With HSE06 hybrid DFT, we obtain for monoclinic Mn₆S₃SeTe₂ [Cm] (same cell size and shape as Zn₆S₃SeTe₂) (remark: doubtful: the cells may differ in a second way, such as a distortion that only some of them made, so their differences needn't come from the stated change) a calculated band gap of 0.00 eV.
Calculations on Pt10PbGe [Pmmm] with r2SCAN meta-GGA yield an energy of formation of -0.07 eV per atom.
Calculations on Ta2Cr [I4/mmm] with AM05 yield a density of states within about 0.2 eV of the Fermi level of 1.160 states/eV per atom and a mean Fermi velocity of 3.805 10⁵ m/s.
Calculations on rhombohedral Cu₃Se₂ [R32] with SCAN+rVV10 yield a volume of 16.3 Å³ per atom. When Cu3Se2 (P-421m) is measured, the volume is 17.54 Å³/atom (diffraction).
With r2SCAN meta-GGA, we obtain for trigonal V₄Ti₃Nb₂ [P-3m1] a density of states within about 0.2 eV of the Fermi level of 1.197 states/eV per atom.
Calculations on monoclinic Lu₂Si₂O₇ [C2/m] with Hartree-Fock yield a calculated band gap of 15.00 eV. When Lu2Si2O7 (C2/m) is measured, the optical gap is 7.15 eV (10 K, exciton peak in synchrotron VUV luminescence excitation).
With r2SCAN meta-GGA, we obtain for monoclinic PtPdRb₂O₄ [C2] (C2 atomic arrangement) a density of states within about 0.4 eV of the Fermi level of 0.598 states/eV per atom and an energy relative to the Amm2 order of 0.586 meV/atom.
With r2SCAN+D3(BJ), we obtain for C5H3BrN2Se2 [P1] (at 4 GPa) a mean electron mass of 0.87 electron masses.